We ran DFT-r2SCAN on marcasite-type RuP2 in Pnnm (at 8 GPa) and found that its average volume per atom is 14.0 Å³ per atom. Experiment gives RuP2 (Pnnm) at ambient pressure a volume of 14.42 Å³/atom (diffraction). We ran r2SCAN+rVV10 on WC-type MoP (at 4.5 GPa) and found that its average volume per atom is 14.1 Å³ per atom. When MoP (P-6m2) at ambient pressure is measured, the volume is 14.35 Å³/atom (diffraction).